Computed values

When Ag6CoO4 (P63mc) is calculated with r2SCAN, the magnetization M is 0.29 μB per atom.
We ran r2SCAN on CuNiAs2O7 (P21) and found that its magnetization M is 0.09 μB per atom.
We ran PBEsol on TiTaCo8Cu2 (R3m) (-3% uniaxial strain along [0001], other dimensions held) (remark: doubtful) and found that its magnetization M is 0.47 μB per atom.
When HfCo2 (Fd-3m) is calculated with PBEsol (remark: doubtful), the magnetization M is 0.14 μB per atom.
We ran PBEsol on Fe3NiB4 (Imm2) (-3% uniaxial strain along [001]) and found that its magnetization M is 0.41 μB per atom.
We ran WC on VMnFe4 (P-6m2) (+3% biaxial strain in the (0001) plane, other dimensions held) (remark: doubtful) and found that its magnetization M is 1.40 μB per atom.
When ordered Rb0.5K0.5VF4 (Pmmn) is calculated with r2SCAN, the magnetization M is 0.00 μB per atom.
We ran LDA (VWN) on ordered EuCd0.5Zn0.5 (P4/mmm) and found that its magnetization M is 3.50 μB per atom.
We ran TPSS on FeCo3PtNi3 (P-4m2) and found that its magnetization M is 1.26 μB per atom.
We ran LDA on FeSbS2Te2 (P-6m2) and found that its magnetization M is 0.21 μB per atom.
We ran LDA on ilmenite-type manganese metastannate (R-3) (+1.5% biaxial strain in the (0001) plane) and found that its magnetization M is 0.00 μB per atom.
We ran r2SCAN on Fe4Co3Ni (Cmmm) (+1.5% uniaxial strain along [010], other dimensions held) and found that its magnetization M is 2.30 μB per atom.
We ran PBE on YCo6Ga6 (Immm) and found that its magnetization M is 0.23 μB per atom.
We ran PBEsol on Li3Cu4NbO8 (C2/m) and found that its magnetization M is 0.13 μB per atom.
We ran HSE03 on lithium hexafluoromanganate(IV) (P-31m) and found that its magnetization M is 0.33 μB per atom.
When rokühnite (H4FeO2Cl2) is calculated with PBE, the magnetization M is 0.44 μB per atom. As measured, it has a saturation moment per atom of 0.4722 μB (in a saturating field, 4 K, static-field magnetization).
When CoCu3 (Cmmm) (+3% uniaxial strain along [100], other dimensions held) is calculated with PBEsol, the magnetization M is 0.34 μB per atom.
When Fe2PI (R-3m) is calculated with PBE, the magnetization M is 0.51 μB per atom.
When Sr4MnFeO6 (Cc) is calculated with PBE+U, the magnetization M is 0.08 μB per atom.
We ran PBEsol on Fe3Ge (Fm-3m) and found that its magnetization M is 1.29 μB per atom. Measurements on it find a saturation moment per atom of 1.323 μB (saturation magnetisation).
When Pb2MnHgO4 (P4/mmm) (at 7.5 GPa) is calculated with HSE06, the magnetization M is 0.00 μB per atom.
We ran PBE on Cr3GaP (Pm-3m) and found that its magnetization M is 1.57 μB per atom.
When chromium(III) telluride (R-3) is calculated with HSE06, the magnetization M is 1.21 μB per atom. As measured, Cr2Te3 (P-31c) has a net moment of 0.8 μB/atom (from magnetisation measurements).
When LiVF5 (C2/c) is calculated with PBE+U, the magnetization M is 0.14 μB per atom.